Simulation summary

WC gives LaSeH (P-6m2, no. 187) a V/N of 19.2 Å3/atom. MS0 gives HfO3 (Cmcm, no. 63) (+1% biaxial strain in the (010) plane, other dimensions held) an absorption edge at α = 10 μm⁻¹ of 6.384 eV, a reflectance at 589 nm of 11.40 %, a n(589 nm) of 2.019, an extinction coefficient at 589 nm of 0.000, a n(193 nm) of 2.664 and an extinction coefficient at 193 nm of 0.161. rSCAN predicts that YGaO3 (Pm-3m) has a V/N of 11.2 Å3/atom. GGA-PBEsol predicts that Zn6SSe4Te (P3m1, no. 156) has a V/N of 22.8 Å3/atom. PET-OMAD-S (machine-learned potential) gives ordered InAs0.5P0.5 (P4/mmm, no. 123) a total energy with respect to the P4/nmm-ordered phase of 6.567 meV atom⁻¹. HSE06+D3 gives CHN (I4mm) (at 2 GPa) a V/N of 11.4 Å3/atom. GGA-PBEsol gives Mn2AlZn (P4/mmm) a minimum optical phonon frequency ω_min at the Γ point (imaginary modes negative) of 188.5 1/cm. HSE predicts that CaNiSi2 (P63/mmc) (+1% uniaxial strain along [0001]) has a DOS near E_F (about ±0.2 eV) of 0.247 states/eV per atom, a strain energy of 0.362 meV atom⁻¹ and a stress along the uniaxial loading direction (positive for tension) of 0.953 GPa. r²SCAN predicts that TiNi2Si6 (Immm) (-2% biaxial strain in the (010) plane) has a unit-cell parameter a of 3.574 Å, a b lattice parameter of 6.621 Å, a unit-cell edge length c of 10.43 Å, a mass per unit volume of 4.489 g/cm3, an average nearest-neighbor distance of 2.372 Å and a shortest bond length from Si to its first coordination sphere of 2.320 Å. MACE-MPA-0 (machine-learned potential) gives La3TiAl2O9 (P-3m1) (-3% biaxial strain in the (11-20) plane) a strain energy of 25.65 meV atom⁻¹ and a ⟨σ_∥⟩ (tension positive) of -12.35 GPa. HSE predicts that InGa3Al2N6 (C222, no. 21) has a computed minimum direct band gap of 3.020 eV. r²SCAN predicts that SrPdP6 (C2/m) has a unit-cell parameter a of 8.303 Å, a b lattice parameter of 8.049 Å, a unit-cell edge length c of 6.168 Å, a mass per unit volume of 3.641 g/cm3, an average nearest-neighbor distance of 2.353 Å and a lattice angle β of the conventional cell of 122.8 °. r2SCAN+D3(BJ) predicts that 4Hc-TaSe2 has a V/N of 22.0 Å3/atom. When it is measured, the volume is 21.75 Å³/atom (diffraction). r²SCAN gives Ru4NiAl5 (C2/m, no. 12) (remark: without LO-TO splitting) an ω_max(Γ) of 365 1/cm. TM predicts that α-Co (P6_3/mmc, no. 194) (-1.6% uniaxial strain along [1-100]) has a magnetic moment of 1.61 μ_B/atom. As measured, unstrained Co (P63/mmc) has a saturation moment per atom of 1.7 μB (bulk). GGA-PBEsol gives CsNaLiNiO2 (I-4m2, no. 119) a computed VBM–CBM gap of 0.00 eV.